First-principles data

Rb₃YCl₆ [R3̄]
functional: HSE06
K_0: 14 GPa

magnesium sesquicarbide (Mg₂C₃) [C2/m]
functional: PBEsol
K_0: 115 GPa
measured: bulk modulus = 103 GPa (powder, X-ray diffraction in a diamond anvil cell)

CaOs₂Al₃ [P4/mmm]
functional: PBEsol
K_0: 120 GPa

CaZn₂O₃ [P31m]
functional: PBEsol
K_0: 114 GPa

RhNiAl₂ [Cmmm]
functional: HSE03
remark: doubtful: it relaxed to a cell whose proportions differ from the given one's by over 8%
K_0: 190 GPa

CrAg₈ [I4/mmm]
functional: PBEsol
K_0: 117 GPa

LaZn₂P₂ [I4/mmm]
functional: HSE06
K_0: 82 GPa

CaPtAgGe₂ [I4̄m2]
functional: r²SCAN
K_0: 93 GPa

TiSiC₂ [Pmc2₁]
functional: SevenNet-0 (machine-learned potential)
remark: doubtful: the cell is unstable against strain in DFT
K_0: 158 GPa

Hf₂V₃Cr [R3̄m]
functional: PBEsol
K_0: 169 GPa

In2Ga3AlP6 [Pmm2]
functional: PET-MAD-S 1.6 (machine-learned potential)
K_0: 74 GPa

InZr6Al [P4/mmm]
functional: HSE06
K_0: 102 GPa

AuCu₂Al [Pmmm]
functional: PBEsol
K_0: 151 GPa

K₂AuBr₄ [P4/mmm]
functional: PBEsol
K_0: 13 GPa

Hf2MnAu [P4/mmm]
functional: HSE12s
K_0: 158 GPa

W₃Fe [Fm3̄m]
functional: HSE06
remark: not the ground state
K_0: 262 GPa

BaSrAg2P2 [P-3m1]
functional: PBEsol
K_0: 61 GPa

CaMg₂Au₃ [P4/mmm]
functional: HSE12
K_0: 71 GPa

CaMg₅Bi₄ [P3̄m1]
functional: PET-MAD-S 1.6 (machine-learned potential)
K_0: 38 GPa

Ag₂MnSiS₃Se [Cm]
functional: PBEsol
K_0: 65 GPa

BaAu₂O₂ [I4₁/amd]
functional: PBEsol
K_0: 70 GPa

CsInSe2 [I-4m2]
functional: PBEsol
K_0: 30 GPa

lead metaniobate (PbNb₂O₆) [C2/m]
functional: MACE-MPA-0 (machine-learned potential)
K_0: 91 GPa

Ga₃AlP₂As₂ [Cmm2]
functional: PBEsol
K_0: 77 GPa